Computed values

Crystal & Symmetry & Case & measured & Method & Remark & Result \\
\hline
MgCaLi2BrCl5 & P1 & - & - & r²SCAN+D3(BJ) & doubtful & conduction-band effective mass 1.24 m_0 \\
Ca4Ir3RhAg2 & Cm & - & - & r²SCAN & - & volume per atom 21 A^3/atom \\
SrTiO3 & P21/m & +3% uniaxial strain along [001], other dimensions held & - & GGA-PBEsol & - & strain energy per atom 4.320 meV atom⁻¹; σ (uniaxial, tension positive) 2.834 GPa \\
AlVO4 & Cmcm & - & - & GGA-PBEsol & - & directionally averaged hole effective mass (harmonic mean) 1.876 m_0; polycrystalline shear modulus in the Voigt-Reuss-Hill approximation 70.25 GPa; polycrystalline Young's modulus (Hill) 174.7 GPa; Hill-averaged Poisson ratio 0.244; v_L (polycrystal) 7.544 km/s \\
InLiLaNaCl6 & R3 & - & - & r²SCAN & doubtful: the cell and its end members may not have kept one structure & alloy formation enthalpy from the R3 parent compounds NaLaIn2Cl6 and NaLaLi2Cl6 30.56 meV atom⁻¹ \\
InAg8Au2Sb & C2/m & P = 10 GPa & - & GGA-PBEsol & - & lowest zone-centre optic mode frequency (negative when imaginary) 62.82 1/cm \\
Mn3FeB2 & Fmm2 & - & - & PET-OMat-S (machine-learned potential) & - & lowest zone-centre optic mode frequency (negative when imaginary) 202.6 1/cm \\
chalcostibite CuSbS2 & - & (100) in-plane biaxial strain of -1.2% & unstrained CuSbS2 (Pnma): volume = 20.70 Å³/atom (diffraction) & PET-OMat-S+D3(BJ) (machine-learned potential) & - & volume per atom 20 A^3/atom \\
RbSc2Cl7 & Cmmm & +1.5% biaxial strain in the (001) plane & - & GGA-PBEsol & without LO-TO splitting & highest-frequency Γ mode without LO–TO splitting 278 1/cm \\
In2GaN3 & P-3m1 & at 5 GPa & - & GGA-PBEsol & without LO-TO splitting & highest-frequency Γ mode without LO–TO splitting 579 1/cm \\
PbIn2BaO6 & R-3 & - & - & MACE-MPA-0 (machine-learned potential) & - & bulk modulus B_0 74 GPa \\
Sn2InAu2Sb & P-4m2 & - & - & GGA-PBEsol & - & volume per atom 25 A^3/atom \\
BaSi6N8O & Imm2 & P = 9 GPa & - & HSE06 & - & calculated E_g 5.7 eV \\
SnTi2 & P63/mmc & (0001) in-plane biaxial strain of +3% & unstrained SnTi2 (Ni2In type, P63/mmc): a = 4.653, c = 5.7 Å & r²SCAN & - & lattice parameter along the a axis 4.871 angstrom; cell parameter along the c axis 5.567 angstrom; density ρ 6.224 g cm⁻³; average nearest-neighbor distance 2.784 angstrom; shortest Ti–neighbor distance in the first coordination shell 2.784 angstrom; longest center-to-vertex distance in the Ti coordination polyhedron 3.138 angstrom \\
AlCuIrNb & F-43m & fixed NbCoCuAl cell & - & LDA & - & calculated E_g 0.0 eV \\
Pt6SnPb5 & R32 & -0.75% biaxial strain in the (0001) plane & - & r²SCAN & - & volume per atom 22 A^3/atom \\
AgIrS2 & R-3m & - & - & PET-OMat-S (machine-learned potential) & without LO-TO splitting & highest-frequency Γ mode without LO–TO splitting 398 1/cm \\
WYN3 & P21/m & - & - & HSE06 & doubtful: it includes the strain energy of another functional's geometry & formation energy from the elements -1.0 eV atom⁻¹ \\
SnTlMn & I4mm & - & - & HSE06 & doubtful: it relaxed to a cell whose proportions differ from the given one's by over 8% & elastic modulus C44 -33.10 GPa; largest on-site spin moment 4.567 μ_B \\
ZnAg2SiS3Se & Cm & - & - & r²SCAN & - & calculated direct gap E_g,dir 1.508 eV \\
In2GaPBi2 & P3m1 & - & - & GGA-PBEsol & - & elastic modulus C33 81.24 GPa; elastic modulus C44 17.11 GPa; Hill-averaged Poisson ratio 0.316; v_L (polycrystal) 3.248 km/s; S-wave velocity of the polycrystalline material 1.685 km/s; elastic-constant Debye temperature T_D 177.8 K \\
Zr3SiO8 & I-42m & fixed Zr3GeO8 cell & - & GLLB-SC & - & calculated direct gap E_g,dir 7.143 eV \\
Au2Pd3Zr & Cmmm & - & - & OFR2 & - & volume per atom 16 A^3/atom \\
In3AlGaBAs6 & Cm & - & - & r²SCAN & - & mean Al–neighbor distance (4 nearest neighbors) 2.423 angstrom; mean In–neighbor distance (4 nearest neighbors) 2.624 angstrom \\